Benchmark for Sr3Rh8B6 (Fmmm)

Volume
- calculated, r2SCAN: 13.97 Å³/atom
- lab: 13.92 Å³/atom (diffraction)

Superconducting temperature
- calculated, r2SCAN: 0 K
- lab: 3.4 K

Band gap
- calculated, r2SCAN: 0.00 eV
- lab: 0 eV (a metal, no gap)